Simulation summary

monoclinic Zn2HgAsI3 in Pm (biaxial ε_∥ = +0.8%, (010) plane) was studied in PET-OMAD-S (machine-learned potential), where its lowest optical-branch frequency at the BZ center (negative for an imaginary mode) equals 26.93 1/cm.
BaAu2SiSe4 in I222 was studied in DFT-HSE06, where its theoretical electronic band gap equals 1.55 eV.
Within DFT-r2SCAN, monoclinic ordered BeZn2SeTe0.5S1.5 in Cm is found to have a ΔE_f of -0.85 eV per atom.
Within SevenNet-0 (machine-learned potential), tetragonal ordered TlCd0.5Zn0.5F3 in P4/mmm is found to have a ΔE_f of -2.05 eV per atom.
Within DFT-r2SCAN, orthorhombic HgS in Pmmn is found to have a mean atomic volume of 28.5 Å³ per atom. Experiment gives HgS (F-43m) a volume of 25.05 Å³/atom (diffraction).
cubic CaYCuSi in F-43m was studied in DFT-PBEsol, where its room-temperature resistivity equals 28.2 μΩ-cm.
cubic NbCu3 in Pm-3m was studied in rVV10, where its lowest optical-branch frequency at the BZ center (negative for an imaginary mode) equals 90.24 1/cm.
Within DFT-PBEsol, orthorhombic Ti6Hf2NbIn3 in Cmmm is found to have a mean atomic volume of 18.5 Å³ per atom.
Within r2SCAN+rVV10, trigonal Rb3HCl2 in P-3m1 is found to have an electron effective mass of 0.47 m₀.
Within PET-OMAD-S (machine-learned potential), Ba2CaBi2 in P-3m1 is found to have a bulk modulus of 25 GPa.
tetragonal TlHCl in I4/mmm was studied in DD-r2SCANH, where its theoretical lowest direct bandgap equals 5.696 eV.
Within DFT-PBEsol, hexagonal LiIO3 in P6_3 (at 10 gigapascals) (remark: without LO-TO splitting) is found to have a highest Γ-point phonon frequency of 793 1/cm. Experimentally, LiIO3 (P63) at ambient pressure has a highest zone-centre phonon of 848 cm⁻¹ (single crystal, E1 polar mode, Raman).
monoclinic ordered Cd0.75Hg0.25S0.25Te0.75 in Pm was studied in TASK, where its electron effective mass equals 0.12 m₀.
orthorhombic ordered Ba0.75Ca0.25S in Cmmm was studied in MS0 (remark: doubtful), where its electron effective mass equals 0.47 m₀.
Sr2LuAsO6 in C2/m was studied in r2SCAN0, where its theoretical lowest direct bandgap equals 6.785 eV.
orthorhombic CdHg2Se2Te in Cmc2_1 was studied in DFT-PBEsol (remark: without LO-TO splitting), where its highest Γ-point phonon frequency equals 183 1/cm.
cubic TiCu2Si in F-43m was studied in SevenNet-0 (machine-learned potential), where its mean atomic volume equals 13.4 Å³ per atom.
Within PET-OMat-S (machine-learned potential), rock-salt LuSe in Fm-3m is found to have a frequency of the highest optical mode at Γ in the computed cell of 182.1 1/cm.
anti-CdI2-type Ti2O (shear strain of +1.5% between the [11-20] and [1-100] directions) was studied in GFN1-xTB (tight binding), where its lowest optical-branch frequency at the BZ center (negative for an imaginary mode) equals 155.9 1/cm.
tetragonal Sc2Te in I4/mmm was studied in DFT-HSE06, where its ΔE_f equals -0.85 eV per atom.
monoclinic ZrO2 in P21/c (-3.6% uniaxial strain along [010]) was studied in PBEsol0, where its theoretical electronic band gap equals 6.18 eV. Measurements on unstrained ZrO2 (P21/c) find a band gap of 5.5 eV.
Na3AuC4N4 in R3c was studied in DFT-HSE06, where its theoretical lowest direct bandgap equals 5.688 eV, its reciprocal of the direction-averaged inverse hole effective mass equals 4.538 m₀, its isotropic shear modulus μ (Hill approximation) equals 5.02 GPa, its E_Hill equals 13.91 GPa, its C11 equals 29.59 GPa and its C12 equals 18.46 GPa.
Within DFT-r2SCAN, Nb3Ge in Pm-3m is found to have a density ρ of 8.536 g/cm3, a mean nearest-neighbour (NN) spacing of 2.891 Å, an a of 4.089 Å and a mean bond length between the Nb site and its 12 nearest neighbours of 2.891 Å. When Nb3Ge (β-W type, Pm-3n) is measured, the density is 8.47 g/cm³ (X-ray density).
monoclinic Ti2Mo2C3 in C2/m was studied in HISS, where its mean atomic volume equals 11.0 Å³ per atom.